BaAl₃ (P6₃/mmc) | r2SCAN | volume per atom: 27.4 A^3/atom
Cs₂Cu₂TiSe₄ (P4₂/mcm) | r2SCAN+rVV10 | volume per atom: 26.9 A^3/atom; vs expt.: volume 27.08 Å³/atom (153 K, diffraction)
germanium diiodide (GeI₂) (P6₃mc) | r2SCAN+rVV10 | volume per atom: 35.6 A^3/atom; vs expt.: GeI2 (P-6m2): volume 32.94 Å³/atom (diffraction)
Sc3Co2Sn3 (Cmcm) | r2SCAN | volume per atom: 19.5 A^3/atom